Task: estimate the GGA-PBEsol result for BiLiCa (P6$_3$/mmc).
Answer: bulk modulus 35 GPa

Task: estimate the PET-MAD-S 1.6 (machine-learned potential) result for BiSr$_4$Br$_5$ (C2/m).
Answer: volume 38.5 Å³ per atom

Task: estimate the vdW-DF2 result for NiCo6Ge (P-6m2) (+1.5% biaxial strain in the (0001) plane).
Answer: density of states within about 0.2 eV of the Fermi level 1.306 states/eV per atom, spin polarisation near the Fermi level -71.39 %, largest spin moment on one atom 1.502 μB, energy relative to the unstrained cell 4.932 meV/atom and mean in-plane stress, positive in tension 4.119 GPa

Task: estimate the DFT-LDA result for carbon bisulfide (P4$_2$/mnm).
Answer: shear modulus (Hill average) 2.76 GPa, Young's modulus (Hill average) 7.52 GPa, elastic constant C11 9.75 GPa, elastic constant C12 8.28 GPa and elastic constant C13 8.35 GPa

Q: What does r2SCAN+D4 give for As$_{10}$Te$_3$ (R$\bar{3}$m)?
A: The density of states within about 0.4 eV of the Fermi level is 0.166 states/eV per atom.

Task: estimate the PET-OMat-S (machine-learned potential) result for BaCo2Si2 (I4/mmm) (remark: without LO-TO splitting).
Answer: highest zone-center phonon frequency 385 cm⁻¹

Q: What does rev-vdW-DF2 give for SnS2O6 (P-3m1)?
A: The mean electron effective mass is 1.56 electron masses.

Q: What does OFR2 give for Ru$_7$Ti$_2$ (Fmmm)?
A: The density of states within about 0.2 eV of the Fermi level is 1.268 states/eV per atom.

Task: estimate the GGA-PBEsol result for TiCoSi (P-62m) (-1.5% biaxial strain in the (10-10) plane).
Answer: density of states within about 0.2 eV of the Fermi level 0.749 states/eV per atom, energy relative to the unstrained cell 7.651 meV/atom and mean in-plane stress, positive in tension -5.809 GPa

Q: What does GGA-PBEsol give for FeMnTi$_2$ (Pm$\bar{3}$m)?
A: The magnetocrystalline anisotropy per volume (positive for an easy axis) is 0.000 MJ/m³, the orbital moment of the most magnetic element is 0.012 μB, the energy relative to the Fm-3m order is -2.367 meV/atom, the Poisson's ratio (Hill average) is 0.307, the longitudinal speed of sound in a polycrystal is 6.799 km/s and the transverse speed of sound in a polycrystal is 3.585 km/s.

Task: estimate the PET-OMAD-S (machine-learned potential) result for AlPd$_2$Hf (P6$_3$/mmc).
Answer: elastic constant C44 45.32 GPa, Poisson's ratio (Hill average) 0.336, longitudinal speed of sound in a polycrystal 4.646 km/s, transverse speed of sound in a polycrystal 2.308 km/s and elastic Debye temperature 302.7 K
Experiment gives AlPd2Hf (Fm-3m) a Debye temperature of 182 K (polycrystal, calorimetric, T³ term of the low-temperature heat capacity).

Task: estimate the HSE06 hybrid DFT result for Al$_3$GaIn$_3$N$_7$ (R3m).
Answer: volume 12.6 Å³ per atom

Task: estimate the optB86b-vdW result for Ga$_4$Fe$_5$Mn (P4/mmm).
Answer: density of states within about 0.2 eV of the Fermi level 1.169 states/eV per atom, spin polarisation near the Fermi level -21.67 % and largest spin moment on one atom 2.000 μB

Q: What does GGA-PBEsol give for AuPt$_3$ (Pm$\bar{3}$m)?
A: The density of states within about 0.2 eV of the Fermi level is 1.050 states/eV per atom and the mean Fermi velocity is 4.033 10⁵ m/s.

Q: What does GGA-PBEsol give for BaNiPb2 (Cmcm) (remark: without LO-TO splitting)?
A: The highest zone-center phonon frequency is 188 cm⁻¹.

Task: estimate the MACE-MPA-0 (machine-learned potential) result for CsCl-type cobalt monosilicide ((001)-plane biaxial strain: -3%).
Answer: volume 10.4 Å³ per atom

Task: estimate the GGA-PBEsol result for HfCrF$_6$ (I4/mmm) (ferromagnetic (110) sheets with alternating magnetization).
Answer: volume 16.9 Å³ per atom

Task: estimate the r2SCAN meta-GGA result for Ag$_3$CoC$_6$N$_6$ (P$\bar{3}$1m) (remark: doubtful: two programs disagree under PBEsol).
Answer: lattice constant a 6.591 Å and lattice constant c 7.453 Å
Measurements on Ag3CoC6N6 (P-31m) find a = 7.03, c = 7.13 Å (trigonal).

Task: estimate the GGA-PBEsol result for LiGe$_2$P$_3$ (Cc).
Answer: calculated band gap 0.52 eV

Task: estimate the r2SCAN+D3(BJ) result for Na2I3BrF2 (I4mm) (remark: doubtful: it includes the strain energy of another functional's geometry).
Answer: formation energy -1.44 eV per atom

Q: What does GGA-PBEsol give for PdCo2PtGe2 (Amm2) (at 4.5 GPa)?
A: The longest distance from Ge to its first shell of neighbours is 2.904 Å and the change in volume is -2.252 %.

Task: estimate the SCAN0 result for Ga8P7As (Fmm2).
Answer: calculated smallest direct gap 3.023 eV

Q: What does GGA-PBEsol give for Ga$_2$AlCu$_3$Te$_6$ (Cm) (ordered Cm structure with 53% unlike-atom pairs)?
A: The energy relative to the P31m order is -41.52 meV/atom.

Task: estimate the HSE12s+SOC result for V$_2$HfN (P4/nmm).
Answer: density of states within about 0.2 eV of the Fermi level 0.610 states/eV per atom

Q: What does r2SCAN meta-GGA give for WSiC$_2$ (R3m) (+0.8% strain applied along the [1$\bar{1}$00] axis)?
A: The lattice constant c is 16.75 Å, the density is 8.382 g/cm³, the mean distance to the nearest neighbour is 1.932 Å, the shortest distance from Si to its first shell of neighbours is 1.872 Å, the longest distance from Si to its first shell of neighbours is 1.958 Å and the mean transverse strain is -0.197 %.

Task: estimate the LDA (VWN) result for PdBaAs (P$\bar{6}$m2) (remark: doubtful: the average over energy may be far from the value at the Fermi level itself, and can even change the other way).
Answer: density of states within about 0.2 eV of the Fermi level 0.676 states/eV per atom

Task: estimate the HSE06 hybrid DFT result for Hg$_2$Zn$_2$SeTe$_3$ (P3m1) (same cell size and shape as Cd$_2$Hg$_2$SeTe$_3$).
Answer: calculated band gap 0.25 eV

Task: estimate the DFT-LDA result for W$_2$NbS$_3$Te$_2$Se (Cm) (remark: doubtful: it includes the strain energy of another functional's geometry).
Answer: formation energy -0.72 eV per atom

Task: estimate the GGA-PBEsol result for NbZr$_3$CN$_3$ (P4/mmm).
Answer: formation energy -1.54 eV per atom

Q: What does r2SCAN meta-GGA give for In$_3$PAs$_2$ (Imm2) ((001)-plane biaxial strain: -0.8%)?
A: The energy relative to the unstrained cell is 0.961 meV/atom and the mean in-plane stress, positive in tension is -0.682 GPa.

Task: estimate the r2SCAN meta-GGA result for Fe6In2SnSb (P-6m2) (spins alternating (11-20) planes).
Answer: volume 17.2 Å³ per atom

Task: estimate the HSE06 hybrid DFT result for Sr3NiO4 (Pm-3m) (on the lattice of Sr3PbO4).
Answer: mean distance to the nearest neighbour 2.582 Å and mean distance from the Ni site to its 6 nearest neighbours 2.582 Å